First-principles data

formula; space group; system; functional; remark; calculated E_g^dir [eV]; experiment
disilicon dinitride oxide (Si2N2O); #36; -; HSE06; -; 6.562; -
BeCd4Se2Te3; #8; +2% uniaxial strain along [001], other dimensions held; HSE06@PBE; -; 1.232; -
KRbAu2; Fm-3m; -2.4% biaxial strain in the (001) plane; r2SCAN; doubtful: the gap is so narrow that the bands may be crossed or inverted; 1.382; -
CdZn3O4; #8; -; PBE; -; 0.321; CdZn3O4 (alloy, P63mc): band gap 2.46 eV (film, near-band-edge luminescence)
low cristobalite (silica); -; at 4 GPa; HSE06@PBE; -; 7.753; SiO2 (P42/mnm) at ambient pressure: optical gap 8.75 eV (single crystal, 290 K, optical absorption threshold)
chalcopyrite ZnSiP2; I-42d; -; HSE06@PBE; -; 1.986; smallest direct gap 2.98 eV (chalcopyrite, A transition, pseudodirect material)
Sn6S5Se; #38; -; PBE; doubtful: the gap is so narrow that the bands may be crossed or inverted; 0.122; -
tetragonal magnesium fluoride; -; -3.6% biaxial strain in the (001) plane, other dimensions held; GW (G₀W₀@PBE); -; 11.91; unstrained MgF2 (P42/mnm): optical gap 11.8 eV (single crystal)
ScCu2InO4; #164; -2% uniaxial strain along [1-100]; GLLB-SC; -; 2.532; -
GaAlN2; #156; +0.75% biaxial strain in the (0001) plane; HSE06@PBE; -; 3.906; -
GeF2; P212121; +0.5% biaxial strain in the (100) plane; HSE06@PBE; -; 5.581; -
HfSn3O8; #47; on the lattice of HfZr3O8; MS2; -; 1.425; -
GaAl3B2As6; #8; -0.5% biaxial strain in the (001) plane; HSEsol; -; 1.000; -
Cd3ZnS2Se2; #6; -1.2% biaxial strain in the (001) plane; HSE06@PBE; -; 1.785; -
CdMg2ZnO4; #6; +3.38% shear strain between [010] and [001]; HSE06@PBE; -; 2.956; -
CsAlO2; Fd-3m; -; TASK; -; 6.927; -
In2AlN3; #44; -; HSE06@PBE; -; 1.576; -
Sr2HfSiO6; #225; -; HSE06; -; 5.926; -
defect chalcopyrite zinc indium selenide; -; -1% biaxial strain in the (001) plane; HSE06@PBE; -; 1.684; unstrained ZnIn2Se4 (thiogallate, I-4): smallest direct gap 1.82 eV (300 K, optical)
GeSi2O6; #21; -; vdW-DF-cx; -; 4.350; -
Zn2SO4; P2/c; -1.5% biaxial strain in the (001) plane; PBE0@PBE; -; 5.080; -
lithium tantalate (LiTaO3); #127; -; GW (G₀W₀@PBE); -; 3.997; LiTaO3 (R3c): smallest direct gap 4.9 eV (298 K)
Al5P4As; #82; -; r2SCAN; -; 2.308; -
GeSSe; -; ultrathin sheet; HSE03; -; 0.801; -